DFT results

Na2CdOF2 (space group P4/nmm); HSE06; calculated energy gap 1.9 eV
LiAt (space group Fm-3m); HSE06; calculated energy gap 3.6 eV
B28C3 (space group P1), start: r²SCAN; GW (G0W0 from r2SCAN); calculated energy gap 2.4 eV
Zn2Ta2O7 (space group P-1); HSE06; calculated energy gap 4.9 eV
SrTiC (space group C2/m); r²SCAN; calculated energy gap 0.0 eV
CaZnS2 (space group P3m1); HSE06; calculated energy gap 2.9 eV
Cs4LiInSn3 (space group Cc); HSE06; calculated energy gap 1.1 eV
Ag4TeO5 (space group C2/c); HSE06; calculated energy gap 1.0 eV
BaFe2O3 (space group I4_1/amd); HSE06; calculated energy gap 1.9 eV
CuMoO3 (space group P1); r²SCAN; calculated energy gap 0.0 eV
AlGe2N3 (space group P-6m2); r²SCAN; calculated energy gap 0.8 eV
Ni3VO5 (space group Pca2_1); r2SCAN+U; calculated energy gap 1.6 eV
NaC2O2 (space group P2_1/c); HSE06; calculated energy gap 4.1 eV
V5Co2 (space group I4/mmm); r²SCAN; calculated energy gap 0.0 eV
Ba2ReO4 (space group I4/mmm); HSE06; calculated energy gap 2.2 eV
PdGaF7 (space group Immm); r2SCAN+rVV10; calculated energy gap 0.1 eV
CaFe2O4-type SrY2O4; r²SCAN; calculated energy gap 4.3 eV [measured: band gap = 6.1 eV (vacuum-ultraviolet reflectance)]
calcite-type ScBO3; HSE06; calculated energy gap 6.3 eV
LaScHfO5 (space group P2_12_12_1); r²SCAN; calculated energy gap 4.6 eV
CrMo4O15 (space group Cm); r2SCAN+rVV10; calculated energy gap 1.9 eV
MnGeO4 (space group P4_2/m); r²SCAN; calculated energy gap 1.2 eV
Mo2S7 (space group P3); r2SCAN+rVV10; calculated energy gap 1.1 eV
MgCO3·5H2O (space group P-1); r2SCAN+rVV10; calculated energy gap 5.2 eV
ZnNi2GeO5 (space group C2/c); r2SCAN+U; calculated energy gap 2.4 eV